Computed values

formula  space group  method  remark  result  measured
WFe₂ intermetallic  P6₃/mmc  r²SCAN  -  maximum magnetic moment on an individual atom 2.67 μB; saturation magnetization 1.56 T; abs((N_↑ − N_↓)/(N_↑ + N_↓)) at EF 10 %; energetic preference for ferromagnetism over the lowest-lying alternative ordering 42 meV per magnetic atom  -
iron cobalt palladium nitride (Fe₂CoPdN)  P4/mmm  r²SCAN  -  maximum magnetic moment on an individual atom 2.79 μB; saturation magnetization 1.61 T; abs((N_↑ − N_↓)/(N_↑ + N_↓)) at EF 74 %; energetic preference for ferromagnetism over the lowest-lying alternative ordering 100 meV per magnetic atom  -
GdMg₃Rh₃ intermetallic  R3c  GGA-PBE  -  maximum magnetic moment on an individual atom 6.90 μB; saturation magnetization 0.00 T; abs((N_↑ − N_↓)/(N_↑ + N_↓)) at EF 0.0 %; energetic preference for ferromagnetism over the lowest-lying alternative ordering -1 meV per magnetic atom  -
manganese aluminum boride (MnAlB₄)  P6/mmm  r²SCAN  -  maximum magnetic moment on an individual atom 3.38 μB; saturation magnetization 0.00 T; abs((N_↑ − N_↓)/(N_↑ + N_↓)) at EF 0.0 %; energetic preference for ferromagnetism over the lowest-lying alternative ordering -41.9 meV per magnetic atom  -
silver iron selenide (AgFeSe₂)  R3m  r²SCAN+rVV10  -  maximum magnetic moment on an individual atom 3.40 μB; saturation magnetization 0.00 T; energetic preference for ferromagnetism over the lowest-lying alternative ordering -213.4 meV per magnetic atom  -
Fe5SiB2  I4/mcm  GGA-PBE  -  maximum magnetic moment on an individual atom 2.06 μB; saturation magnetization 1.30 T; abs((N_↑ − N_↓)/(N_↑ + N_↓)) at EF 34 %; energetic preference for ferromagnetism over the lowest-lying alternative ordering 26 meV per magnetic atom  net moment = 1.13 μB/atom (at 5 K, from the magnetisation in 5 T, on a polycrystal)
Mn₅Si₃C  P6₃/mcm  LDA  the magnetic order is undecided  maximum magnetic moment on an individual atom 0.19 μB; saturation magnetization 0.06 T; abs((N_↑ − N_↓)/(N_↑ + N_↓)) at EF 19 %; energetic preference for ferromagnetism over the lowest-lying alternative ordering 0.0 meV per magnetic atom  -
potassium chromium sulfide (K₂Cr₂S₅)  Fdd2  GGA-PBE  -  maximum magnetic moment on an individual atom 1.55 μB; saturation magnetization 0.00 T; energetic preference for ferromagnetism over the lowest-lying alternative ordering -10 meV per magnetic atom  -
MnBr2  I-42d  r²SCAN+U+rVV10  -  maximum magnetic moment on an individual atom 4.41 μB; saturation magnetization 0.00 T; energetic preference for ferromagnetism over the lowest-lying alternative ordering -40 meV per magnetic atom  MnBr2 (trigonal, P-3m1): ordered moment = 5 μB (for Mn, 1.35 K)
Ta₃UC₂N₂  P3̄m1  r²SCAN  -  maximum magnetic moment on an individual atom 1.81 μB; saturation magnetization 0.00 T; abs((N_↑ − N_↓)/(N_↑ + N_↓)) at EF 0.0 %; energetic preference for ferromagnetism over the lowest-lying alternative ordering -21 meV per magnetic atom  -
ytterbium nickel oxide (Yb₂Ni₂O₇)  Fd3̄m  r²SCAN+U  the magnetic order is undecided  maximum magnetic moment on an individual atom 0.92 μB; saturation magnetization 0.20 T; energetic preference for ferromagnetism over the lowest-lying alternative ordering 2 meV per magnetic atom  -
CrMnPdPt  P4mm  r²SCAN  -  maximum magnetic moment on an individual atom 4.04 μB; saturation magnetization 0.00 T; abs((N_↑ − N_↓)/(N_↑ + N_↓)) at EF 0.0 %; energetic preference for ferromagnetism over the lowest-lying alternative ordering -306 meV per magnetic atom  -